DFT results

Compound	Space group	Method	Result	measured
Cs2Pt3In5	R-3m	r2SCAN+rVV10	shear elastic modulus 25 GPa; modulus of elasticity 61 GPa	-
Sr3BeO4	R-3c	r2SCAN meta-GGA	formation energy -2.98 eV per atom	-
Ca7BeMn8Te8O48	P3	HSE06 hybrid DFT	density 4.69 g/cm^3; formation energy ΔEcp relative to the most competing phases 25 meV per atom	-
CsTh2I5	P-1	r2SCANh	formation energy -1.40 eV per atom	-
Ho2Ti2O7	Fd-3m	r2SCAN meta-GGA	volume per atom 11.6 Å³ per atom	-
TiSb2	Pnnm	r2SCAN+rVV10	volume per atom 22.0 Å³ per atom	TiSb2 (I4/mcm): volume 21.51 Å³/atom (293 K, diffraction)
RaAg2GeSe4	I-42m	r2SCAN meta-GGA	formation energy -0.82 eV per atom	-
Ba2Zn7(AsO4)6	P-3	r2SCAN meta-GGA	bulk modulus K 70 GPa	-